Simulation summary

We ran PET-OMat-S (machine-learned potential) on PtZn₂Al in P6₃/mmc and found that its E_form is -0.5 eV/atom.
When Zr₄RuCu in Cmmm (+1% (100) biaxial strain) is calculated with HSE06, the density of states N(E) averaged over approximately EF ± 0.2 eV is 0.513 states/eV per atom, the elastic strain energy is 2.463 meV per atom and the average in-plane stress (tensile positive) is 2.073 GPa.
When Pb₄S₃Se in Pmmn is calculated with PET-OMat-S (machine-learned potential), the average volume per atom is 34 A^3/atom.
We ran HSE06 on antiperovskite La3InO in Pm-3m and found that its density of states N(E) averaged over approximately EF ± 0.2 eV is 0.405 states/eV per atom, its GH is 42.63 GPa, its Hill-averaged Young's modulus is 106.5 GPa, its stiffness matrix element C11 is 128.7 GPa, its stiffness matrix element C12 is 41.81 GPa and its stiffness matrix element C44 is 42.10 GPa.
When BaMgO2 in P4/nmm is calculated with PBEsol, the ε(0) is 22.
When Li2MgHgF6 in R3 (+2% uniaxial strain along [0001]) is calculated with r2SCAN, the elastic strain energy is 0.875 meV per atom and the uniaxial stress σ (positive in tension) is 1.253 GPa.
We ran r2SCAN on Li₅AgH₄At₂ in C222 and found that its mass per unit volume is 4.860 g cm⁻³, its average nearest-neighbour interatomic distance is 2.255 Å, its cell length a is 5.727 Å, its b-axis lattice constant is 11.78 Å, its unit cell dimension c is 5.737 Å and its mean Ag-site bond distance (CN = 4) is 2.047 Å.
When Ir₄Bi₄TeSe₃ in R3 is calculated with HSE06, the softest optical mode frequency at q = 0 (negative if unstable) is 81.95 cm⁻¹.
When TaSn₃Se₈ in P2/m is calculated with r2SCAN+D3(BJ), the average volume per atom is 26 A^3/atom.
We ran SevenNet-0 (machine-learned potential) on B₄NAs₃ in Amm2 and found that its average volume per atom is 12 A^3/atom.
We ran r2SCAN on InAl₃AsP₃ in Amm2 and found that its computed E_gap is 1.3 eV.
When monoclinic copper germanium sulphide (+1.5% (010) biaxial strain) is calculated with r2SCAN, the computed E_gap is 0.4 eV. Experimentally, unstrained Cu2GeS3 (Cc) has a band gap of 1.65 eV (powder, 295 K, quantum-efficiency edge).
When rocksalt strontium monoxide is calculated with PBEsol, the ε(0) is 20. In experiments on it, the static permittivity is 13.3 (273 K, dielectric measurement at 2 MHz).
When L12-ordered CoPt₃ (+3% (001) biaxial strain) is calculated with r2SCAN+SOC (remark: doubtful: the run may have ended in a false, metastable or unconverged electronic or spin state), the density of states N(E) averaged over approximately EF ± 0.2 eV is 1.175 states/eV per atom, the maximum local spin moment is 2.279 μB and the maximum absolute local orbital moment is 0.088 μB. In the lab, unstrained CoPt3 (L1_2 ordered, Pm-3m) shows an ordered moment of 1.64 μB (for Co, bulk, chemically ordered, polarized neutron scattering).
We ran r2SCAN on TaRuNiZn in F-43m (remark: without LO-TO splitting) and found that its highest optical phonon frequency at Γ is 211 cm⁻¹.
When TaZr₂TiN₂ in Amm2 is calculated with r2SCAN, the E_form is -1.3 eV/atom.
When ScAuF₆ in R-3 is calculated with HSE06 (remark: doubtful: the result may have an error that comes from the set-up or the analysis; without LO-TO splitting), the highest optical phonon frequency at Γ is 1139 cm⁻¹.
When FePd (iron palladium) in I4₁/amd is calculated with PBEsol, the density of states N(E) averaged over approximately EF ± 0.2 eV is 1.024 states/eV per atom, the ⟨vF⟩ is 2.859 10⁵ m/s, the spin polarisation in the vicinity of the Fermi level is -72.99 %, the GH is 66.36 GPa, the Hill-averaged Young's modulus is 178.6 GPa and the stiffness matrix element C11 is 239.5 GPa.
When Ca3SeO6 in R-3 is calculated with r2SCAN+rVV10, the average volume per atom is 12 A^3/atom.
When AuCd-type NbPt (+5.4% shear deformation between [010] and [001]) is calculated with HSE06, the computed E_gap is 0.0 eV. As measured, unstrained NbPt (phase not stated) has a band gap of 0 eV (a metal, no gap).
When Sr₂RhZn in R3m is calculated with HSE06, the density of states N(E) averaged over approximately EF ± 0.2 eV is 0.623 states/eV per atom.
We ran r2SCAN on Ba2LuSbO6 in Fm-3m and found that its mass per unit volume is 7.574 g cm⁻³, its average nearest-neighbour interatomic distance is 2.206 Å, its cell length a is 8.365 Å and its mean Sb-site bond distance (CN = 6) is 1.993 Å.
When GeO₂ (germanium(IV) oxide) in Pa-3 is calculated with BEEF-vdW, the average volume per atom is 9 A^3/atom. Experimentally, GeO2 (P42/mnm) has a volume of 9.26 Å³/atom (diffraction).
When SrOBr in C2/m is calculated with mBEEF (remark: doubtful), the direction-averaged hole mass mh (harmonic mean) is 7.554 mₑ.
We ran r2SCAN on TiNi4Cu in F-43m (on the lattice of ScNi4Cu) (remark: doubtful) and found that its density of states N(E) averaged over approximately EF ± 0.2 eV is 0.622 states/eV per atom.
When Ba₂SbCl in R-3m is calculated with LDA, the direction-averaged hole mass mh (harmonic mean) is 0.502 mₑ.
When MgHe₂TiF₆ in Fm-3m is calculated with SevenNet-l3i5 (machine-learned potential), the longitudinal acoustic velocity (polycrystalline average) is 7.338 km s⁻¹, the transverse sound velocity vt of the polycrystalline aggregate is 3.761 km s⁻¹ and the elastic-constant Debye temperature TD is 551.9 K.
We ran r2SCAN on Fr₂Au₆SeS₃ in Cm and found that its average volume per atom is 31 A^3/atom.
When PtO₂ (platinic oxide) in P6₃mc (+2% biaxial strain in (0001), no Poisson relaxation) is calculated with evGW@r2SCAN, the computed Eg (direct) is 3.605 eV.
When NaCa₂AsO in P4/mmm is calculated with PBEsol, the bulk modulus B0 is 62 GPa.
When Na2ScAsS4 in P2/m is calculated with LDA, the direction-averaged hole mass mh (harmonic mean) is 0.391 mₑ.
We ran PET-OMAD-S+D3(BJ) (machine-learned potential) on GeGaAsTe in P3m1 (remark: doubtful: it relaxed to a cell whose proportions differ from the given one's by over 8%) and found that its GH is 23.94 GPa, its Hill-averaged Young's modulus is 60.22 GPa, its stiffness matrix element C11 is 98.63 GPa, its stiffness matrix element C12 is 29.30 GPa, its stiffness matrix element C13 is 29.63 GPa and its stiffness matrix element C33 is 38.83 GPa.